compound	space group	case	functional	remark	result	expt.
Na₅NiSO₂	P4/mmm, #123	-	r²SCAN	doubtful: it includes the strain energy of another functional's geometry	energy of formation -1.2 eV per atom	-
In2O3	Pbcn	+1.5% biaxial strain in the (001) plane	MACE-MPA-0 (machine-learned potential)	-	energy relative to the unstrained cell 4.671 meV/atom; mean in-plane stress, positive in tension 3.824 GPa	-
YCl	-	nanosheet, biaxially strained in plane by +2.4%	GGA-PBE	-	density of states within about 0.2 eV of the Fermi level 1.802 states/eV per atom	-
MgMnTe₂	P-4m2, #115	-	r²SCAN	not the ground state	largest spin moment on one atom 4.399 μB	-
HfSiO4	Cmmm	-	GGA-PBEsol	-	static permittivity 22	HfSiO4 (amorphous): static permittivity 15
Ag₁₂Sn₃Sb	Pmm2, #25	+0.8% uniaxial strain parallel to [001]	r²SCAN	-	volume 19 Å³ per atom	-
Ta₂TiNbO₈	Imm2, #44	-	GGA-PBE	-	energy of formation -2.7 eV per atom	-
ZrTiN₂	R-3m, #166	-	BLYP	-	density of states within about 0.2 eV of the Fermi level 0.395 states/eV per atom	-
LiLaVAs2	Pmmm	+2.4% biaxial strain in the (100) plane	GGA-PBEsol	doubtful	energy relative to the unstrained cell 7.489 meV/atom	-
TiNbGa₂	Pmmm, #47	-2.25% biaxial strain parallel to (001)	GGA-PBE	-	density of states within about 0.2 eV of the Fermi level 0.488 states/eV per atom; mean Fermi velocity 4.850 10⁵ m/s; energy relative to the unstrained cell 13.34 meV/atom; mean in-plane stress, positive in tension -5.952 GPa	-
TiSe₂O₆	P2₁/c, #14	+1.5% biaxial strain parallel to (100)	SevenNet-0 (machine-learned potential)	-	energy relative to the unstrained cell 0.512 meV/atom; mean in-plane stress, positive in tension 0.171 GPa	-
TaWS₄	P-6m2, #187	-	LDA	-	elastic constant C33 79.79 GPa; elastic constant C44 19.26 GPa	-
SbNb₂PO₁₀	Pm, #6	-	GGA-PBEsol	doubtful: it includes the strain energy of another functional's geometry	energy of formation -1.9 eV per atom	-
Fe₂CoNiB₂	Pma2, #28	+1% biaxial strain parallel to (001)	PET-OMat-S (machine-learned potential)	-	energy relative to the unstrained cell 1.959 meV/atom; mean in-plane stress, positive in tension 3.490 GPa	-
Ta₂HfMoSe₈	P3m1, #156	-	r²SCAN	-	density of states within about 0.4 eV of the Fermi level 0.396 states/eV per atom	-
colquiriite-type LiCaCrF₆	-	applied [1-100]–[0001] shear of +6.75%	GGA-PBEsol	-	net moment 0.3 μB per atom	-
Sr₂RuNbO₆	I4/m, #87	+1.5% biaxial strain parallel to (001)	MACE-MPA-0 (machine-learned potential)	-	volume 13 Å³ per atom	-
LaRu4P12	Im-3	+1% uniaxial strain along [001], other dimensions held	PET-MAD-S 1.6 (machine-learned potential)	-	energy relative to the unstrained cell 1.320 meV/atom; uniaxial stress, positive in tension 2.688 GPa	-
HfNiSi4	R-3m	-	PET-OMat-S (machine-learned potential)	-	energy of formation -0.4 eV per atom	-
PbSi₄CGe₄	R3m, #160	under an applied pressure of 2 GPa	GFN1-xTB (tight binding)	-	density of states within about 0.2 eV of the Fermi level 0.341 states/eV per atom	-
YSc₂AlN₄	Cmme, #67	-	GGA-PBEsol	-	energy relative to the I4/mmm order 27.72 meV/atom	-
Pb₂SnTiO₆	Pmm2, #25	-0.8% biaxial strain parallel to (001)	GGA-PBE	-	longest distance from Ti to its first shell of neighbours 1.739 Å; strain normal to the (001) plane 1.494 %	-
TaVCrC	P-3m1, #164	-	LAK	-	density of states within about 0.2 eV of the Fermi level 0.547 states/eV per atom	-
NbMo₂	P-3m1, #164	-	MACE-MPA-0 (machine-learned potential)	-	bulk modulus 280 GPa	-
TaVS₅	I4mm, #107	under an applied pressure of 4 GPa	PET-OMat-S (machine-learned potential)	-	volume 29 Å³ per atom	-
BaZrO3	I4/mcm	on the lattice of SrZrO3	GGA-PBEsol	-	calculated smallest direct gap 3.423 eV	unstrained BaZrO3 (cubic perovskite, Pm-3m): smallest direct gap 5.3 eV (Γ-Γ)
InGaO₃	Cm, #8	-1% uniaxial strain parallel to [010]	GGA-PBE	-	lattice constant a 12.95 Å; lattice constant b 3.243 Å; lattice constant c 6.140 Å; density 6.104 g/cm³; mean distance to the nearest neighbour 1.967 Å; shortest distance from O to its first shell of neighbours 1.901 Å	-
CdZn₃S₂Se₂	P3m1, #156	-	GGA-PBEsol	-	mean electron mass 0.12 electron masses	-
ReSb₄	P-1, #2	-0.5% biaxial strain parallel to (100)	GGA-PBEsol	-	volume 26 Å³ per atom	-
WZ InP	-	-	HSE06	-	calculated band gap 1.1 eV	InP (P63mc): band gap 1.42 eV (nanostructure, 300 K, photoluminescence)
Mo₂S₃Se	P2₁/m, #11	+2.4% biaxial strain parallel to (001)	PET-OMat-S+D3(BJ) (machine-learned potential)	-	energy relative to the unstrained cell 15.28 meV/atom; mean in-plane stress, positive in tension 5.530 GPa	-
EuVO4	I41/amd	-	GGA-PBEsol	-	net moment 1.0 μB per atom	-